DFT-PBE run on orthorhombic lanthanum chromium triantimonide in Pbcm finished: net magnetic moment = 0.47 μB per atom [lab value: net moment = 0.322 μB/atom (roughly, in 5 T along the easy axis, at 2 K, by SQUID magnetometry, on a single crystal)]
DFT-r2SCAN run on nickel thioindate thiospinel, -2.25% strain applied along the [111] axis finished: net magnetic moment = 0.29 μB per atom
DFT-PBE run on tetragonal CuOTeV in P4/nmm, biaxial ε∥ = +0.5%, (001) plane finished: net magnetic moment = 0.52 μB per atom
DFT-PBE run on monoclinic MoO4W in P21/c, using the WVO4 cell parameters finished: net magnetic moment = 0.05 μB per atom
DFT-PBE run on cubic NiSiV in F-43m finished: net magnetic moment = 0.30 μB per atom
DFT (LDA) run on cubic CoTaW2 in F-43m, biaxial ε∥ = +3%, (001) plane (remark: not the ground state) finished: net magnetic moment = 0.31 μB per atom
DFT-PBEsol run on rhombohedral Bi2FeO6Sc in R3, biaxial ε∥ = +2%, (0001) plane finished: net magnetic moment = 0.50 μB per atom
DFT-PBEsol run on monoclinic CrO2Pt in C2/m, biaxial ε∥ = -2%, (010) plane finished: net magnetic moment = 0.00 μB per atom